Simulation summary

## MgGe₂O₃ (P4mm)
rev-vdW-DF2 results
volume per atom: 15.2 Å3/atom

## cubic perovskite SrNbO₃, (001) biaxial strain, ε = -2.25%
MACE-MPA-0 (machine-learned potential) results
volume per atom: 13.1 Å3/atom
expt.: unstrained SrNbO3 (Pnma): volume 13.07 Å³/atom (diffraction)

## HfZrTi₂O₈ (Pmm2)
PBEsol results
volume per atom: 10.3 Å3/atom

## CuVS2 (P-3m1)
r2SCAN results
remark: not the ground state
volume per atom: 15.2 Å3/atom

## Ti₉Nb (P6̄m2), +3% [0001] uniaxial strain
GFN1-xTB (tight binding) results
volume per atom: 17.4 Å3/atom

## Ti₃MoAl₈ (Imm2)
PBEsol results
volume per atom: 15.4 Å3/atom

## Si₆C₅Ge (P3m1), P = 4.5 GPa
GFN1-xTB (tight binding) results
volume per atom: 12.8 Å3/atom

## In₂GaAs₃ (I4̄m2), (001) biaxial strain, ε = -2.4%
PBE results
volume per atom: 26.9 Å3/atom

## Ca₃VN₃ (Cmcm)
PBE results
volume per atom: 16.1 Å3/atom
expt.: volume 16.02 Å³/atom (diffraction)

## Zr2NbN3 (P-3m1)
PBE results
volume per atom: 11.7 Å3/atom

## SrZnH₄ (P4/mmm)
MACE-MPA-0 (machine-learned potential) results
volume per atom: 11.6 Å3/atom

## PbSi₁₁ (Cm)
PET-MAD-S 1.6 (machine-learned potential) results
volume per atom: 21.5 Å3/atom

## cubic YSn₃, -2.4% [111] uniaxial strain
CHGNet 0.3.0 (machine-learned potential) results
volume per atom: 26.3 Å3/atom

## NbTiN₂ (P6̄m2)
PET-OMAD-S (machine-learned potential) results
volume per atom: 9.9 Å3/atom

## tin monocarbide (P6₃mc), P = 16 GPa
r2SCAN results
volume per atom: 14.6 Å3/atom

## ordered Al₀.₅Ga₀.₅P (P3m1)
PBE results
volume per atom: 20.9 Å3/atom

## cubic rubidium triiodoplumbate
MACE-MPA-0+D3(BJ) (machine-learned potential) results
volume per atom: 50.0 Å3/atom

## Li2PdIn (F-43m), +1.5% uniaxial strain along [111]
PET-MAD-S 1.6 (machine-learned potential) results
volume per atom: 16.1 Å3/atom

## ordered Mg₀.₇₅Zn₀.₂₅O (Pm3̄m)
r2SCAN results
volume per atom: 9.4 Å3/atom

## LaYSe₃ (P3m1)
LDA results
volume per atom: 26.5 Å3/atom

## rock-salt indium mononitride
PW91 results
volume per atom: 12.9 Å3/atom
expt.: InN (P63mc): volume 15.39 Å³/atom (diffraction)

## fluorite-type silicon(IV) oxide (Fm3̄m)
SevenNet-l3i5+D3(BJ) (machine-learned potential) results
volume per atom: 7.9 Å3/atom
expt.: SiO2 (P3121): volume 12.62 Å³/atom (diffraction)

## Ni2SSe (P3m1)
LDA results
volume per atom: 15.8 Å3/atom

## W2Mo2S3Se5 (P3m1), -3% biaxial strain in the (0001) plane
PBE+D3(BJ) results
volume per atom: 17.9 Å3/atom